* Au1 C2 Rb1 in No. 123, under uniaxial strain of -1.5% in the [001] direction: PBEsol calculated minimum direct band gap 1.882 eV
* Au1 La1 Ni1 Zn1 in No. 160: r2SCAN phonon resistivity ρph perpendicular to c at room temperature 17.44 μΩ cm, c-axis resistivity due to electron-phonon scattering at room temperature 37.18 μΩ cm, electron-phonon mass enhancement parameter λ 0.404, electron MFP at room temperature 6.735 nm
* Mo1 P4 Ta2 W1 in No. 156: LDA (remark: doubtful: it includes the strain energy of another functional's geometry) formation energy -0.79 eV atom⁻¹
* Mg1 Sb2 Sr2 in No. 36, under uniaxial strain of -1.6% in the [001] direction: PBEsol average volume per atom 32.8 Å³/atom
* epsilon-Ti2N in No. 136: r2SCAN calculated density 4.950 g/cc, mean distance to the closest neighbouring atom 2.072 Å, lattice parameter a 4.935 Å, c-axis lattice parameter 3.023 Å, average distance from Ti to its 3 nearest neighbors 2.072 Å; vs observed: density 4.913 g/cm³ (X-ray density), a = 4.94, c = 3.03 Å (ε, tetragonal)
* antiperovskite Ba3SnO in Pm-3m: revTPSS average volume per atom 32.3 Å³/atom; vs observed: volume 32.34 Å³/atom (diffraction)
* N1 S1 in No. 14: rVV10 (remark: without LO-TO splitting) highest phonon wavenumber at q = 0 (without LO–TO splitting) 897 1/cm
* B1 S1 in No. 42: HSE06+D3 calculated minimum direct band gap 4.351 eV
* Mg1 Nb2 Rh3 in No. 123: BLYP+SOC DOS near EF (about ±0.2 eV) 0.875 states/eV per atom
* Hf3TiN4 in I4/mmm: r2SCAN DOS near EF (about ±0.2 eV) 0.345 states/eV per atom
* Al1 B2 N3 in No. 36, under 8 GPa: r2SCAN lattice parameter a 2.699 Å, lattice constant b 14.53 Å, c-axis lattice parameter 4.313 Å, calculated density 3.560 g/cc, mean distance to the closest neighbouring atom 1.598 Å, shortest B–X distance (X in the first shell) 1.549 Å
* Ca2 I6 Sn1 in No. 12: rVV10 electron effective mass m* 0.59 m0
* Cs2 Mg1 Pb1 Te4 in No. 121: PBEsol+D3 lowest optical phonon frequency at Γ (imaginary shown as negative) 35.22 1/cm
* Cd1 S2 Se2 Zn3 in No. 160: LDA average volume per atom 21.5 Å³/atom
* ordered Sc0.5Ga0.5N in No. 166, under uniaxial strain of -2% in the [0001] direction: HSE06 calculated minimum direct band gap 4.232 eV
* In1 Ni1 Se2 in No. 187: PBEsol (remark: doubtful) DOS near EF (about ±0.4 eV) 0.733 states/eV per atom
* Cu1 In1 Ni1 Ti1 in No. 216: LDA average volume per atom 13.6 Å³/atom
* Cl4 O1 Ru4 S3 in No. 156: rVV10 formation energy -0.56 eV atom⁻¹
* BaSrCa2P2O in I4mm: HSE06 calculated density 3.692 g/cc, mean distance to the closest neighbouring atom 2.667 Å, lattice parameter a 4.600 Å, c-axis lattice parameter 16.29 Å, average P-site bond length (9 nearest neighbors) 3.222 Å
* AuPbSb in F-43m: SCAN (remark: doubtful) DOS near EF (about ±0.4 eV) 0.305 states/eV per atom
* Cd2 Cl1 I5 Mn1 in No. 8, +3% strain along [100], no Poisson relaxation: DSH calculated Eg 4.00 eV
* Ca1 Ni4 P2 Si1 in No. 123: PBEsol intrinsic resistivity at 300 K 17.6 μΩ cm
* Ag2 Co3 Sn1 in No. 12: r2SCAN speed of sound (longitudinal, polycrystalline) 4.261 km/s, speed of sound (shear waves, polycrystal) 2.093 km/s, Debye temperature from elastic wave velocities 283.5 K
* F6 In1 Sb1 V1 in No. 143: r2SCAN electron effective mass m* 0.78 m0
* Li1 Sc1 Se2 in No. 160: PET-OMAD-S (machine-learned potential) average volume per atom 22.1 Å³/atom
* CsRbTeF6 in P3, -1% biaxial strain in the (0001) plane: PBEsol εs 9.0
* Al1 Co2 Si2 in No. 164: r2SCAN average volume per atom 12.0 Å³/atom
* RuPtGaAl in F-43m: r2SCAN formation energy -0.72 eV atom⁻¹
* AgHSe in Aem2: rVV10 lowest optical phonon frequency at Γ (imaginary shown as negative) 46.81 1/cm
* C1 Fe6 Ga2 in No. 123: HSE06 calculated Eg 0.00 eV
* LN-type ZnTiO3, under uniaxial strain of -4.5% in the [0001] direction: r2SCAN strain energy Es 14.28 meV atom⁻¹, σ (uniaxial, tension positive) -9.883 GPa
* Ag1 B1 Mg1 O3 in No. 2: SevenNet-0 (machine-learned potential) incompressibility 101 GPa